Calculated properties

We ran DFT (r2SCAN) on BaSe₂S in P-42₁m, No. 113 (-2% axial strain in the [100] direction) and found that its average volume per atom is 28.0 Å^3/atom.

When SnSeS in P2/m, No. 10 is calculated with r2SCAN+SOC (remark: doubtful: it includes the strain energy of another functional's geometry), the ΔE_f is -0.46 eV atom⁻¹.

When LiScSeTe in P3m1, No. 156 is calculated with r2SCAN+rVV10 (remark: doubtful: it includes the strain energy of another functional's geometry), the ΔE_f is -1.57 eV atom⁻¹.

We ran DFT-PBEsol on Al₃BP₄ in P6₃mc, No. 186 and found that its κ_l,avg (300 K) is 58.83 W/m-K, its κ_L (⊥ c, 300 K) is 58.59 W/m-K, its phonon thermal conductivity along the c-axis at 300 K is 59.30 W/m-K and its directionally averaged lattice thermal conductivity at 300 K without isotope scattering is 58.98 W/m-K.

We ran hybrid DFT (HSE06) on CaYZn₄ in F-43m, No. 216 (remark: doubtful: it includes the strain energy of another functional's geometry) and found that its ΔE_f is -0.29 eV atom⁻¹.

When RbCaH₂F in P4/mmm, No. 123 (+1.6% axial strain in the [100] direction) is calculated with hybrid DFT (HSE06), the calculated E_g is 4.25 eV.

When SrNiF₆ in R-3m, No. 166 ((11-20) in-plane biaxial strain of -3%) is calculated with DFT (r2SCAN), the out-of-plane strain ε_⊥ for the (11-20) orientation is 2.932 %.

We ran DFT (r2SCAN) on Zn₂SSe in R3m, No. 160 ((0001) in-plane biaxial strain of -1%) and found that its average volume per atom is 20.8 Å^3/atom.

Experimentally, CdTe (P63mc) has a band gap of 1.47 eV (film, UV-Vis absorption). We ran PBEsol+SOC on wurtzite CdTe in P6₃mc, No. 186 ((11-20) in-plane biaxial strain of +1.5%) and found that its calculated E_g^dir is 0.187 eV.

When Tl₂CdZnF₆ in P4/mmm, No. 123 ((001) in-plane biaxial strain of -1.2%) is calculated with r2SCAN+SOC, the calculated E_g is 3.95 eV.

Experimentally, KGaO2 (Pbca) has a volume of 15.07 Å³/atom (diffraction). We ran hybrid DFT (HSE06) on KGaO₂ in I-42d, No. 122 and found that its average volume per atom is 15.3 Å^3/atom.

We ran DFT-PBEsol on TaV₂Pd₉ in P-3m1, No. 164 and found that its net magnetic moment μ is 0.29 μB/atom.

When Sc₆Al₂CN in Fm-3m, No. 225 is calculated with DFT (r2SCAN), the electrical resistivity at 300 K is 21.8 μΩ cm.

We ran r2SCAN+rVV10 on Ti₄GeSi in I422, No. 97 and found that its calculated E_g is 0.00 eV.

We ran DFT (r2SCAN) on Sr₂YBiO₆ in C2/m, No. 12 and found that its average volume per atom is 14.9 Å^3/atom.

When Sr2Sc2O5 in P4/mmm is calculated with DFT-PBEsol, the bulk modulus K is 122 GPa.